[PET-OMAD-S+D3(BJ) (machine-learned potential)] WSTe in Cm, No. 8, -2.4% [100] uniaxial strain: volume = 19.9 Å³ per atom
[CHGNet 0.3.0+D3(BJ) (machine-learned potential)] Pb2ZrTiO6 in P4mm, -3% uniaxial strain along [001]: volume = 13.7 Å³ per atom
[SevenNet-l3i5 (machine-learned potential)] monoclinic ZrO2 in P21/c, No. 14: volume = 12.2 Å³ per atom; vs experiment: volume = 11.88 Å³/atom (diffraction)
[PBEsol] ordered Mg0.5Zn0.5O in R3m, No. 160, biaxially strained by +2.4% in the (0001) plane: volume = 12.2 Å³ per atom
[PBE] Ge2BiSbTe5 in P1, No. 1, P1 atomic arrangement with 67% mixed pairs: volume = 32.8 Å³ per atom
[GFN1-xTB (tight binding)] ReMo3S8 in Pmm2, No. 25, +1.5% [100] uniaxial strain (remark: doubtful: it relaxed to a cell whose proportions differ from the given one's by over 8%): volume = 17.9 Å³ per atom
[PET-OMat-S (machine-learned potential)] Cr7W6 in R-3m, No. 166, biaxially strained by -1.5% in the (0001) plane: volume = 13.6 Å³ per atom
[Stillinger-Weber (force field)] 8H-ZnS in P63mc, No. 186, +1% [0001] uniaxial strain: volume = 19.8 Å³ per atom; vs experiment: unstrained ZnS (8-layer polytype, P63mc): volume = 19.71 Å³/atom (diffraction)
[MACE-MPA-0 (machine-learned potential)] HfZr2TiO8 in Amm2, at 16 GPa: volume = 10.4 Å³ per atom
[PBEsol] AlB2-type VB2: volume = 7.7 Å³ per atom; vs experiment: volume = 7.93 Å³/atom (295 K, diffraction)
[GFN1-xTB (tight binding)] B8N6PAs in Pmm2: volume = 10.1 Å³ per atom
[PET-OMat-S+D3(BJ) (machine-learned potential)] ordered AlAs0.5Sb0.5 in P3m1, No. 156: volume = 25.9 Å³ per atom